Computed values

At the PBEsol level, Ir2Pb3 (space group P-3m1, no. 164) shows a mean atomic volume of 21.9 A^3/atom.
Experimentally, Ta2Co (I4/mcm) has a volume of 15.49 Å³/atom (diffraction). At the SCAN+rVV10 level, Ta2Co (space group I4/mcm, no. 140) shows a mean atomic volume of 14.9 A^3/atom.